Computed values

Pb3Sr2Si3O11 [P-6] by hybrid DFT (HSE06) -> calculated least direct gap 4.18 eV, calculated band gap with spin-orbit coupling 4.06 eV
ErRb2Cl5 [Pnma] by hybrid DFT (HSE06) (remark: 4f levels left out) -> calculated least direct gap 6.25 eV
GeSe [Pbam] by hybrid DFT (HSE06) -> calculated least direct gap 0.79 eV, calculated band gap with spin-orbit coupling 0.69 eV [lab value: GeSe (Pnma): smallest direct gap = 1.15 eV (single crystal, room-temperature absorption); GeSe (orthorhombic, Pnma): band gap = 1.16 eV]
Cd2SeS [P-4m2] by hybrid DFT (HSE06) -> calculated least direct gap 1.72 eV, calculated band gap with spin-orbit coupling 1.63 eV
ZnMgSrN2 [P-3m1] by hybrid DFT (HSE06) -> calculated least direct gap 2.06 eV
IrReY2CaH12 [R3m] by r2SCANh -> calculated least direct gap 2.65 eV, density 5.78 g/cm³, energy above competing phases -10 meV/atom
Ba3GeO [P63/m] by HSEsol -> calculated least direct gap 1.05 eV, calculated band gap with spin-orbit coupling 1.02 eV, density 5.55 g/cm³, energy above competing phases 34 meV/atom [lab value: Ba3GeO (Pnma): optical gap = 0.58 eV (at an unstated temperature, by diffuse reflectance, on a polycrystal)]
Rh2SiP2Te [P21] by HSEsol -> calculated least direct gap 1.16 eV, calculated band gap with spin-orbit coupling 1.05 eV, density 7.07 g/cm³, energy above competing phases 120 meV/atom
NiPb8Si6O21 [R-3c] by hybrid DFT (HSE06) -> calculated least direct gap 4.42 eV
MgSi7C7 [P3m1] by DFT (PBEsol) -> calculated least direct gap 2.16 eV
Ti2HgCaO6 [Pmn2_1] by DFT (r2SCAN) -> calculated least direct gap 2.41 eV, calculated band gap with spin-orbit coupling 2.35 eV
Al2Si2O7 [Fdd2] by hybrid DFT (HSE06) -> calculated least direct gap 7.01 eV, density 3.24 g/cm³, energy above competing phases 61 meV/atom [lab value: Al2Si2O7 (metakaolinite): density = 2.6 g/cm³ (298 K)]
GeIr2Te3 [P2_1] by hybrid DFT (HSE06) -> calculated least direct gap 0.89 eV
PbAg3Li3Br8 [R3m] by hybrid DFT (HSE06) -> calculated least direct gap 3.31 eV
KZnGa2P3 [Ama2] by hybrid DFT (HSE06) -> calculated least direct gap 1.08 eV
InNaAs2 [P-42_1m] by hybrid DFT (HSE06) -> calculated least direct gap 1.43 eV
InAgBa2P2H2 [Pmna] by hybrid DFT (HSE06) -> calculated least direct gap 1.68 eV
Ag2Sc4O7 [P63/mmc] by r2SCAN+rVV10 -> calculated least direct gap 2.77 eV
GeSiS4 [P-4m2] by hybrid DFT (HSE06) -> calculated least direct gap 2.80 eV, calculated band gap with spin-orbit coupling 2.47 eV
CdO [Fm-3m] by hybrid DFT (HSE06) -> calculated least direct gap 2.35 eV [lab value: smallest direct gap = 2.26 eV (polycrystal, optical, degenerate n-type, annealed at 900 C, Burstein shifted, photocurrent spectroscopy)]
Al3BeAs3Te [Pmn2_1] by HSEsol -> calculated least direct gap 2.26 eV, calculated band gap with spin-orbit coupling 2.07 eV, density 4.11 g/cm³, energy above competing phases 45 meV/atom
Al2BeSiO6 [P2_1/c] by hybrid DFT (HSE06) -> calculated least direct gap 6.95 eV
InSBr [P2_1/c] by hybrid DFT (HSE06) -> calculated least direct gap 3.51 eV, density 4.02 g/cm³, energy above competing phases -7 meV/atom
AlAgCs2Br6 [Fm-3m] by hybrid DFT (HSE06) -> calculated least direct gap 2.47 eV, density 4.55 g/cm³, energy above competing phases 77 meV/atom